Computed values

compound & space group & case & functional & remark & result & measured \\
\hline
MgCdSn$_2$O$_6$ & R3 & - & PBEsol & - & electron band mass 0.23 mₑ & - \\
carbon & - & nanosheet, +4.8% in-plane uniaxial strain perpendicular to the shortest lattice vector, other dimensions fixed & LCBOP (force field) & without LO-TO splitting & top zone-centre optical mode 1452 cm^-1 & - \\
CdZnSe$_2$ & P3m1 & 2 GPa & PW91 & - & mean atomic volume 25.9 Å3/atom & - \\
HfWMo2N4 & C2/m & (001)-plane biaxial strain: +1% & r²SCAN & - & calculated band-gap energy 0.00 eV & - \\
LiCuO & I4/mmm & applied [110]–[001] shear of +3.38% & GLLB-SC & - & direction-averaged hole mass m$_h$ (harmonic mean) 2.946 mₑ & - \\
In4PAs3 & P3m1 & - & GFN1-xTB (tight binding) & - & Hill-averaged shear modulus G$_H$ 15.48 GPa; Hill-averaged Young's modulus 42.54 GPa; elastic tensor component C$_{11}$ 76.92 GPa; elastic tensor component C$_{12}$ 49.18 GPa; elastic tensor component C$_{13}$ 38.98 GPa; elastic tensor component C$_{33}$ 100.8 GPa & - \\
KCu$_3$MnS$_4$ & P$\bar{4}$3m & - & MACE-MPA-0 (machine-learned potential) & without LO-TO splitting & top zone-centre optical mode 386 cm^-1 & - \\
Cd$_2$HgZnSe$_4$ & P3m1 & - & PBE & - & elastic tensor component C$_{44}$ 13.50 GPa; Voigt-Reuss-Hill Poisson ratio ν$_{VRH}$ 0.348; polycrystalline longitudinal sound velocity 3.370 km s⁻¹; polycrystalline transverse sound velocity 1.627 km s⁻¹; Debye temperature from elastic constants 178.3 K & - \\
zirconium ditelluride & - & nanosheet & MACE-MPA-0 (machine-learned potential) & without LO-TO splitting & top zone-centre optical mode 210 cm^-1 & - \\
ScAlN$_2$ & P4/mmm & 6 GPa & PBEsol & - & mean atomic volume 9.7 Å3/atom & - \\
HfZr2TiO8 & Cmmm & - & WC & - & calculated band-gap energy 2.50 eV & - \\
LaScAl2O6 & Imm2 & - & PBEsol & - & longest O–X distance (X = first-shell neighbor) 2.140 Å & - \\
InB$_2$AlN$_4$ & P3m1 & - & PBE & - & mean atomic volume 9.4 Å3/atom & - \\
titanium dioxide (anatase) & - & - & GFN1-xTB (tight binding) & - & calculated minimum direct energy gap 1.776 eV & smallest direct gap = 3.5 eV (anatase) \\
SiGe & I-4m2 & - & Tersoff (force field) & - & bulk modulus 86 GPa & - \\
β-Sn & I41/amd & at 1 GPa & PET-OMat-S (machine-learned potential) & - & mean atomic volume 27.8 Å3/atom & Sn (I41/amd) at ambient pressure: volume = 27.05 Å³/atom (diffraction) \\